[r2SCAN+rVV10] rhombohedral La2V5Sb3 in R-3m, rhombohedral: maximum on-site magnetic moment = 1.70 μB, volume magnetization μ_0M = 0.02 T, magnitude of the spin polarisation P at the Fermi energy = 5 %
[r2SCAN] tetragonal ZrNb3Mn8 in P-4m2, tetragonal: atomic volume = 15.1 Å3/atom
[r2SCAN] ScMoN2 in P63mc: E_f = -1.31 eV atom⁻¹
[r2SCAN+U] LiVF3 in R3c: modulus of rigidity = 32 GPa, modulus of elasticity in tension = 84 GPa
[r2SCAN+rVV10] orthorhombic LaNbS3 in Pnma, orthorhombic: bulk elastic modulus = 91 GPa
[r2SCAN] triclinic Co4Mn4Si7PN16 in P1, triclinic: magnetization M = 0.28 μB per atom
[r2SCAN+U] RbFeO2 in Cc: D_calc = 4.24 g/cm3, decomposition energy (negative if stable) = -82 meV per atom
[r2SCAN] Cu2S in P43212: calculated minimum direct band gap = 1.11 eV [observed: Cu2S (γ): smallest direct gap = 1.7 eV (film, 300 K, transmission and reflection)]
[r2SCAN+U] tetragonal CuFeO2 in I41/amd, tetragonal: maximum on-site magnetic moment = 3.92 μB, volume magnetization μ_0M = 0.00 T, energy advantage of parallel spin alignment over the best alternative arrangement = -124 meV per magnetic atom [observed: CuFeO2 (delafossite, rhombohedral, R-3m): saturation moment per atom = 1.25 μB (powder, in a saturating field, 8 K, pulsed-field magnetization); CuFeO2 (R-3m): ordered moment = 4.4 μB (for Fe, by neutron diffraction)]
[HSE06] rhombohedral ZnMoN2 in R3m, rhombohedral: calculated energy band gap = 0.58 eV
[r2SCAN] monoclinic LaYCrO6 in P2/c, monoclinic: D_calc = 5.24 g/cm3, decomposition energy (negative if stable) = 9 meV per atom, energy of cohesion = 6.19 eV atom⁻¹
[r2SCAN] trigonal LaHfFe2 in P3m1, trigonal: E_f = 0.09 eV atom⁻¹
[r2SCAN+rVV10] monoclinic Y2ZrGeTe6 in C2/m, monoclinic: atomic volume = 32.6 Å3/atom
[r2SCAN] rhombohedral Y2Mn3Al in R-3m, rhombohedral, (10-14) facet: surface energy γ = 1.51 J/m^2
[r2SCAN+rVV10] rhombohedral K2CaY2Te5 in R3m, rhombohedral: relative mass loss Δm/m_0 for the first Te removal step = 41.0 %
[r2SCAN] orthorhombic Pt2IrO6 in Pmn21, orthorhombic: atomic volume = 10.7 Å3/atom
[r2SCAN] orthorhombic Ta3CoB4 in Pnma, orthorhombic: atomic volume = 10.4 Å3/atom
[HSE06] tetragonal AlPO4 in I-4, tetragonal: calculated minimum direct band gap = 7.49 eV
[r2SCAN+rVV10] rhombohedral GeTe in R3m, rhombohedral, (11-20) facet: surface energy γ = 0.45 J/m^2
[HSE06] orthorhombic NaTcO(AsO4) in Pna21, orthorhombic: calculated energy band gap = 2.97 eV
[r2SCAN] MgV3N4 in P63/mmc: bulk elastic modulus = 291 GPa
[r2SCAN+rVV10] monoclinic TlGeSe3 in Cc, monoclinic: atomic volume = 28.6 Å3/atom
[r2SCAN+DMFT at 600 K with a fixed double counting, paramagnetic] hexagonal Cr3Fe3BP2 in P-62m, hexagonal, double counting: fixed, bands: r2scan, kelvin: 600: E_g (DMFT, paramagnetic) = 0.0 eV, local magnetic moment at long times in dynamical mean-field theory = 1.33 μB, DMFT instantaneous local magnetic moment = 2.34 μB
[r2SCAN] Ba3Cr2S7 in P21/m (remark: the magnetic order is undecided): magnetization M = 0.33 μB per atom
[r2SCAN] orthorhombic Lu2ZrO5 in Cmcm, orthorhombic: D_calc = 7.24 g/cm3, decomposition energy (negative if stable) = 37 meV per atom, energy of cohesion = 7.36 eV atom⁻¹
[r2SCAN] cubic Mo3Co2BeC in Fd-3m, cubic, along: 1 0 0: [100] ideal tensile strength = 35.2 GPa, critical strain at the ideal tensile strength = 16 %
[r2SCAN+U] Ni2MnO4 in Imma: D_calc = 5.77 g/cm3, decomposition energy (negative if stable) = 156 meV per atom, total density of states (TDOS) at E_F = 0.14 per eV per atom
[r2SCAN] monoclinic FeGaPo2 in P2/c, monoclinic: atomic volume = 31.5 Å3/atom
[r2SCAN] monoclinic CoPd3Se in P21, monoclinic: modulus of rigidity = 30 GPa, modulus of elasticity in tension = 83 GPa
[r2SCAN+rVV10] CoRhZrTe6 in P21/m: E_f = -0.54 eV atom⁻¹
[r2SCAN+rVV10] orthorhombic InGaGeTe in Pmma, orthorhombic: E_f = -0.15 eV atom⁻¹
[r2SCAN] Ga8Si in P21/c: atomic volume = 19.4 Å3/atom